D024 HfPt3: theory against experiment

Volume
- calculated, PET-OMat-S (machine-learned potential): 16.34 Å³/atom
- calculated, DFT (PBE): 16.44 Å³/atom
- calculated, DFT (r2SCAN): 16.09 Å³/atom
- calculated, DFT (PBEsol): 15.84 Å³/atom
- lab: 15.83 Å³/atom (diffraction)

Lattice constant c
- calculated, DFT (r2SCAN): 9.257 Å
- lab: 9.208 Å (DO24)

Lattice constant a
- calculated, DFT (r2SCAN): 5.667 Å
- lab: 5.636 Å (DO24)